compound  space group  theory  remark  result  lab value
MnSiO3  P21/c  r2SCANh  -  calculated E_gap 3.77 eV  -
xenotime ErPO₄  -  revTPSS  without LO-TO splitting  maximum zone-center phonon frequency (no LO-TO splitting) 1042 1/cm  highest zone-centre phonon 1060 cm⁻¹ (single crystal, 295 K, polarised Raman scattering)
B19 PtTi  No. 51  HSEsol  -  unit-cell parameter a 4.553 Å; unit-cell edge length b 2.736 Å; lattice parameter c 4.820 Å  a = 4.592, b = 2.761, c = 4.838 Å (powder, on the paper's own axes)
cyanospinel K₂CdC₄N₄  -  PBE0  -  elastic stiffness c33 21.3 GPa; elastic stiffness c44 3.1 GPa; elastic stiffness c66 3.1 GPa  -
Mg48Si34O85(OH)62  Pm  HSE06+D3  -  unit-cell parameter a 7.163 Å; unit-cell edge length b 9.174 Å; lattice parameter c 43.091 Å; beta 91.02 °  -
cubic TiBaO₃  -  PET-MAD (a learned potential that was trained on r2SCAN), at its own relaxed structure and not DFT's  -  volume per atom 12.7 Å^3/atom  volume 12.89 Å³/atom (diffraction)
orthorhombic perovskite MgNaF₃  -  DFT (PBE)  -  formation energy per atom -3.22 eV atom⁻¹  formation enthalpy -1716 kJ/mol (298 K)
rhombohedral KIO₃  -  r2SCAN meta-GGA  of the electrons alone, at long wavelengths  refractive index n 1.84  KIO3 (triclinic, P1): refractive index 1.8317 (single crystal, at 589 nm, middle principal value, 298 K)
pyrite-type MnTe₂  -  OFR2  -  unit-cell parameter a 6.626 Å  a = 6.95 Å (C2 (pyrite type), diffraction)
Ti₂Na₂Sb₂O  No. 139  r2SCAN meta-GGA  -  energy of cohesion 4.03 eV atom⁻¹  -
K₃B₆O₁₀Cl  No. 160  r2SCAN meta-GGA  -  volume per atom 13.0 Å^3/atom  volume 12.99 Å³/atom (296 K, diffraction)
rock-salt SrO  No. 225  optB88-vdW  -  bulk modulus K 92 GPa  bulk modulus 89.28 GPa (298 K, isothermal)